Calculated properties

PbSe<sub>4</sub>Sr<sub>3</sub> in P4/mmm, #123, +1% equibiaxial strain in (001), other strain components zero
functional: r²SCAN+rVV10
energy difference ΔE with respect to the unstrained lattice: 2.363 meV per atom
avg. in-plane stress (+ = tension): 1.225 GPa

Pd<sub>3</sub>S<sub>5</sub>Te in Cm, #8
functional: vdW-DF-cx
enthalpy of formation: -0.3 eV/atom

Sn<sub>2</sub>TaTi<sub>3</sub> in P-3m1, #164
functional: HSE06
average volume per atom: 18 A^3/atom

GaAlIn3BAs6 in Cm
functional: PBEsol
enthalpy of formation: -0.1 eV/atom

Al<sub>4</sub>PtSi in P4/mmm, #123
functional: mBEEF
computed E<sub>gap</sub>: 0.0 eV

AlB<sub>2</sub>N<sub>2</sub>P in I-4m2, #119, uniaxial strain ∥ [110]: +3%, transverse dimensions constant
functional: PET-OMAD-S+D3(BJ) (machine-learned potential)
energy difference ΔE with respect to the unstrained lattice: 9.128 meV per atom
axial stress under uniaxial loading (tensile positive): 10.20 GPa

ordered ZnSe<sub>0.25</sub>S<sub>0.5</sub>Te<sub>0.25</sub> in Cm, #8
functional: Stillinger-Weber (force field)
modulus of rigidity (Hill average): 35.61 GPa
E<sub>VRH</sub>: 93.83 GPa
highest Γ-point phonon frequency of the simulation cell: 430.9 cm^-1
ΔE<sub>mix</sub> vs. Cm Zn<sub>4</sub>S<sub>3</sub>Te and Cm Zn<sub>4</sub>Se<sub>3</sub>Te: 7.751 meV per atom
Poisson's ratio ν<sub>H</sub> in the Hill approximation: 0.318
longitudinal acoustic velocity (polycrystalline average): 5.255 km s⁻¹

ordered BeSnP<sub>1.5</sub>Sb<sub>0.5</sub> in C2, #5
functional: PBEsol
average volume per atom: 21 A^3/atom

CuTa<sub>5</sub> in Cmmm, #65
functional: HISS
average DOS within approximately ±0.2 eV of the Fermi level: 0.872 states/eV per atom

SrPd2In in P63/mmc, +1% uniaxial strain along [11-20], other dimensions held
functional: PET-OMat-S (machine-learned potential)
remark: without LO-TO splitting
maximum zone-center phonon frequency (no LO-TO splitting): 169 cm^-1

Mn<sub>2</sub>O<sub>6</sub>Zr in P-31m, #162
functional: PBEsol+DMFT
remark: not the ground state
computed E<sub>gap</sub>: 2.3 eV

Ge<sub>2</sub>Si<sub>4</sub>Ta<sub>2</sub>Ti in C222, #21
functional: MACE-MPA-0 (machine-learned potential)
remark: without LO-TO splitting
maximum zone-center phonon frequency (no LO-TO splitting): 376 cm^-1

ordered Sr<sub>0.5</sub>Ca<sub>0.5</sub>RhSn in Imma, #74
functional: HISS
average volume per atom: 24 A^3/atom

ordered Al<sub>2</sub>Hf<sub>0.5</sub>Ti<sub>0.5</sub>O<sub>5</sub> in Amm2, #38
functional: r2SCAN
remark: doubtful
m<sub>e</sub>*: 3.98 m_e

Ni<sub>2</sub>Ti in Cmcm, #63
functional: PBEsol
remark: without LO-TO splitting
maximum zone-center phonon frequency (no LO-TO splitting): 287 cm^-1

IrMnNiV in Pmmm, #47, under uniaxial strain of +1% in the [100] direction
functional: PBEsol
remark: doubtful
magnetic moment: 0.3 μB per atom

CdSe in P6<sub>2</sub>22, #180
functional: optPBE-vdW
average volume per atom: 27 A^3/atom
observed: CdSe (P63mc): volume = 28.05 Å³/atom (diffraction)

Ir<sub>2</sub>MgTa in P4/mmm, #123
functional: PBEsol
bulk modulus B: 177 GPa

O<sub>2</sub>Sn in Pbca, #61, +1.5% equibiaxial strain in (001), other strain components zero
functional: CAM-B3LYP
remark: doubtful: this method may have relaxed the cell to another structure than the given one
computed E<sub>gap</sub>: 5.2 eV
observed: unstrained O2Sn (P42/mnm): band gap = 3.6 eV (0 K)

ordered AlTe<sub>0.25</sub>Se<sub>0.75</sub>At in P1, #1
functional: r²SCAN+D4
remark: doubtful: it includes the strain energy of another functional's geometry
ΔE<sub>mix</sub> vs. C2/m AlSeAt and C2/m AlTeAt: 5.639 meV per atom

Cl<sub>2</sub>F<sub>4</sub>GaTl in C2/m, #12
functional: r2SCAN
average volume per atom: 16 A^3/atom

Zr2NiAg in Fm-3m
functional: PBEsol+SOC
average DOS within approximately ±0.2 eV of the Fermi level: 1.345 states/eV per atom

AuSbSr in P-6m2, #187
functional: PBEsol
elastic stiffness constant C<sub>13</sub>: 20.75 GPa
elastic stiffness constant C<sub>33</sub>: 67.60 GPa
elastic stiffness constant C<sub>44</sub>: 19.52 GPa
Poisson's ratio ν<sub>H</sub> in the Hill approximation: 0.294
longitudinal acoustic velocity (polycrystalline average): 3.337 km s⁻¹
polycrystalline transverse sound velocity: 1.804 km s⁻¹

ordered Cd<sub>0.25</sub>Zn<sub>0.75</sub>Se in R3m, #160, +2.4% equibiaxial strain in (11-20), other strain components zero
functional: GW (G0W0@r²SCAN)
computed smallest valence-to-conduction band gap at the same k-point: 1.745 eV
observed: Cd0.25Zn0.75Se (alloy, F-43m): band gap = 2.46 eV (film, 15 K, photoluminescence)